{"formula": "MoN2Ta", "sg": "P-6m2", "xc": "PET-OMat-S (machine-learned potential)", "lowest zone-center optical phonon frequency (negative if imaginary) [1/cm]": 91.34}
{"formula": "FeNi2", "sg": "Cmmm", "xc": "LAK", "magnetic moment [μ_B/atom]": 1.5, "expt.": "FeNi2 (alloy, Fm-3m): saturation moment per atom 1.444 μB (2 K, SQUID)"}
{"formula": "tetragonal GeO2", "xc": "PBE", "ΔE_f [eV per atom]": -1.6, "expt.": "formation enthalpy -580.1 kJ/mol (298.15 K)"}
{"formula": "V4MoN5", "sg": "R-3m", "xc": "MACE-MPA-0 (machine-learned potential)", "V/N [Å3/atom]": 9}
{"formula": "AgF3Rb", "sg": "Pm-3m", "xc": "r2SCAN", "bulk modulus K [GPa]": 69}
{"formula": "2H-Si", "xc": "r2SCAN", "bulk modulus K [GPa]": 97, "expt.": "Si (Fd-3m): bulk modulus 98.8 GPa (isothermal)"}
{"formula": "AgI5Li4", "sg": "I4/mmm", "xc": "PET-MAD-S 1.6 (machine-learned potential)", "V/N [Å3/atom]": 27}
{"formula": "ordered InP0.5Sb0.5", "sg": "P3m1", "case": "at 3 GPa", "xc": "PBEsol", "V/N [Å3/atom]": 28}
{"formula": "Cd2Hg3Te6Zn", "sg": "P3m1", "case": "P3m1 order with 10% unlike pairs", "xc": "PBEsol", "ΔE_f [eV per atom]": -0.2}
{"formula": "CN2Nb2V", "sg": "P-3m1", "xc": "PBEsol", "DOS near E_F (about ±0.2 eV) [states/eV per atom]": 0.628, "max. atomic spin moment m_s [Bohr magnetons]": 0.003, "electron spin polarization in an energy window around E_F [%]": 23.42}
{"formula": "Hg2Mn4Se5Te", "sg": "P3m1", "xc": "HSE06", "magnetic moment [μ_B/atom]": 1.7}
{"formula": "NiAs-type MnSe", "case": "-2% biaxial strain in the (0001) plane", "xc": "LDA", "max. atomic spin moment m_s [Bohr magnetons]": 3.832, "strain energy [meV atom⁻¹]": 5.069, "average in-plane stress (σ_xx + σ_yy)/2 (tensile > 0) [GPa]": -2.401}
{"formula": "Ag4Cr3Mn3O12", "sg": "F222", "xc": "PBE+U", "ΔE_f [eV per atom]": -1.4}
{"formula": "AlBNSb", "sg": "P3m1", "xc": "LDA", "lowest zone-center optical phonon frequency (negative if imaginary) [1/cm]": -55.16}
{"formula": "CuInNiSn", "sg": "Pmn21", "case": "on the lattice of AgCuNiSn", "xc": "PBE", "mean nearest-neighbour (NN) spacing [angstrom]": 2.649, "average of the 12 shortest interatomic distances from the In site [angstrom]": 2.823}
{"formula": "MoReS4", "sg": "P-6m2", "case": "at 2 GPa", "xc": "PBE+D3(BJ)", "a [angstrom]": 3.113, "length of lattice vector c [angstrom]": 11.73, "crystal density [g/cm3]": 6.924, "mean nearest-neighbour (NN) spacing [angstrom]": 2.393}
{"formula": "α-cristobalite O2Si", "xc": "HSEsol", "calculated E_g [eV]": 7.3, "expt.": "O2Si (P3221): optical gap 9.65 eV (low-loss EELS onset)"}
{"formula": "cubic K2SnBr6", "sg": "Fm-3m", "xc": "PET-MAD-S 1.6 (machine-learned potential)", "V/N [Å3/atom]": 33}
{"formula": "AgAuMg2", "sg": "Fm-3m", "xc": "MACE-MPA-0 (machine-learned potential)", "G_VRH [GPa]": 26.22, "polycrystalline Young's modulus (Hill) [GPa]": 69.47, "elastic constant C11 [GPa]": 81.27, "elastic constant C12 [GPa]": 58.53, "elastic constant C44 [GPa]": 45.38, "Hill-averaged Poisson ratio": 0.325}
{"formula": "WNbIrPt", "sg": "Pmm2", "xc": "PBE", "V/N [Å3/atom]": 16}
{"formula": "GaN8Sc5Y2", "sg": "P4/mmm", "case": "-1% biaxial strain in the (001) plane", "xc": "revPBE", "remark": "doubtful: the gap is so narrow that the bands may be crossed or inverted", "calculated minimum direct band gap [eV]": 0.140}
{"formula": "Ga4AlAs5", "sg": "I-4", "xc": "PBEsol", "ΔE_f [eV per atom]": -0.3}
{"formula": "NTiW", "sg": "Cm", "case": "-2.25% biaxial strain in the (001) plane", "xc": "LAK", "DOS near E_F (about ±0.2 eV) [states/eV per atom]": 0.312}
{"formula": "InS", "sg": "C2/m", "case": "+1% biaxial strain in the (001) plane", "xc": "PBE+D3(BJ)", "lowest zone-center optical phonon frequency (negative if imaginary) [1/cm]": 49.72}